Computed values

compound & symmetry & system & functional & remark & result & lab value \\
\hline
CuPt-ordered InGaAs2 & R3m & - & PET-OMAD-S (machine-learned potential) & - & Tr(κL)/3 at 300 K 14.42 W/mK; κ_lat ⊥ c at 300 K 14.82 W/mK; c-axis lattice thermal conductivity at 300 K 13.60 W/mK; isotopically pure lattice thermal conductivity κ_pure at 300 K, averaged over x, y and z 14.49 W/mK & In0.5Ga0.5As (alloy, F-43m): thermal conductivity 0.05 W/(cm K) (polycrystal, lattice part, minimum of the alloy series) \\
ordered Mg₀.₅Zn₀.₅O & P4/mmm & - & PET-MAD-S 1.6 (machine-learned potential) & - & Tr(κL)/3 at 300 K 17.45 W/mK; κ_lat ⊥ c at 300 K 19.04 W/mK; c-axis lattice thermal conductivity at 300 K 14.28 W/mK; isotopically pure lattice thermal conductivity κ_pure at 300 K, averaged over x, y and z 17.95 W/mK & - \\
ordered InAs₀.₇₅Sb₀.₂₅ & Amm2 & - & PET-MAD-S 1.6 (machine-learned potential) & metallic, and in good metals electrons carry most of the heat; the lattice part leaves out scattering by electrons, so may be too high & Tr(κL)/3 at 300 K 11.72 W/mK; isotopically pure lattice thermal conductivity κ_pure at 300 K, averaged over x, y and z 11.76 W/mK & - \\
ZrSnGe₂O₈ & Imm2 & - & r²SCAN & doubtful & Tr(κL)/3 at 300 K 6.638 W/mK; isotopically pure lattice thermal conductivity κ_pure at 300 K, averaged over x, y and z 6.701 W/mK & - \\
zircon-type LuPO₄ & I4₁/amd & at p = 8 GPa & PET-MAD-S 1.6+D3(BJ) (machine-learned potential) & - & Tr(κL)/3 at 300 K 14.30 W/mK; κ_lat ⊥ c at 300 K 13.38 W/mK; c-axis lattice thermal conductivity at 300 K 16.15 W/mK; isotopically pure lattice thermal conductivity κ_pure at 300 K, averaged over x, y and z 14.31 W/mK & LuPO4 (I41/amd) at ambient pressure: thermal conductivity 11.97 W/(m K) (polycrystal, 98% dense, 293 K, from thermal diffusivity and specific heat) \\
chalcopyrite BeSiN₂ & - & under biaxial strain of +2% in the (110) plane & PET-MAD-S 1.6 (machine-learned potential) & - & Tr(κL)/3 at 300 K 110.8 W/mK; κ_lat ⊥ c at 300 K 106.4 W/mK; c-axis lattice thermal conductivity at 300 K 119.6 W/mK; isotopically pure lattice thermal conductivity κ_pure at 300 K, averaged over x, y and z 114.5 W/mK & - \\
Ga₃P₂Sb & I4̄m2 & - & PET-MAD-S 1.6+D3(BJ) (machine-learned potential) & - & Tr(κL)/3 at 300 K 26.96 W/mK; κ_lat ⊥ c at 300 K 30.61 W/mK; isotopically pure lattice thermal conductivity κ_pure at 300 K, averaged over x, y and z 28.02 W/mK & - \\
ordered Hf₀.₇₅Zr₀.₂₅Se₂ & P2/m & - & PET-OMat-S (machine-learned potential) & - & Tr(κL)/3 at 300 K 1.883 W/mK; isotopically pure lattice thermal conductivity κ_pure at 300 K, averaged over x, y and z 1.898 W/mK & - \\
K2PtS2 & Immm & - & PET-OMAD-S (machine-learned potential) & - & Tr(κL)/3 at 300 K 2.956 W/mK; isotopically pure lattice thermal conductivity κ_pure at 300 K, averaged over x, y and z 2.977 W/mK & - \\
wurtzite ZnTe & - & applied [0001]–[11̄00] shear of +3.38% & r²SCAN & - & Tr(κL)/3 at 300 K 14.79 W/mK; κ_lat ⊥ c at 300 K 15.04 W/mK; c-axis lattice thermal conductivity at 300 K 14.29 W/mK; isotopically pure lattice thermal conductivity κ_pure at 300 K, averaged over x, y and z 15.32 W/mK & unstrained ZnTe (F-43m): thermal conductivity 0.18 W/(cm K), or 18 W/(m K) (300 K, lattice part); unstrained ZnTe (cubic, F-43m): thermal conductivity 0.18 W/(cm K) (300 K) \\
GaAl₂N₃ & P6₃mc & under biaxial strain of -1% in the (0001) plane & PET-OMat-S (machine-learned potential) & - & Tr(κL)/3 at 300 K 147.8 W/mK; κ_lat ⊥ c at 300 K 170.8 W/mK; c-axis lattice thermal conductivity at 300 K 101.9 W/mK; isotopically pure lattice thermal conductivity κ_pure at 300 K, averaged over x, y and z 155.9 W/mK & - \\
ordered Hf₀.₅Zr₀.₅O₂ & I4̄m2 & at p = 10 GPa & PET-OMat-S (machine-learned potential) & - & Tr(κL)/3 at 300 K 7.789 W/mK; κ_lat ⊥ c at 300 K 9.947 W/mK; c-axis lattice thermal conductivity at 300 K 3.472 W/mK; isotopically pure lattice thermal conductivity κ_pure at 300 K, averaged over x, y and z 7.818 W/mK & - \\
ScGaAl₂N₄ & Cmmm & at p = 12 GPa & PET-OMat-S (machine-learned potential) & - & Tr(κL)/3 at 300 K 18.49 W/mK; isotopically pure lattice thermal conductivity κ_pure at 300 K, averaged over x, y and z 18.63 W/mK & - \\
ZrTiHf2O8 & Immm & - & r²SCAN & doubtful: two programs disagree under PBEsol & Tr(κL)/3 at 300 K 8.344 W/mK; isotopically pure lattice thermal conductivity κ_pure at 300 K, averaged over x, y and z 8.376 W/mK & - \\
CdHg4SSe4 & Imm2 & - & GGA-PBEsol & doubtful & Tr(κL)/3 at 300 K 0.828 W/mK; isotopically pure lattice thermal conductivity κ_pure at 300 K, averaged over x, y and z 0.831 W/mK & - \\
Cs₄ZnSb₂ & R3̄m & - & r²SCAN & - & Tr(κL)/3 at 300 K 0.495 W/mK; κ_lat ⊥ c at 300 K 0.522 W/mK; c-axis lattice thermal conductivity at 300 K 0.443 W/mK; isotopically pure lattice thermal conductivity κ_pure at 300 K, averaged over x, y and z 0.495 W/mK & - \\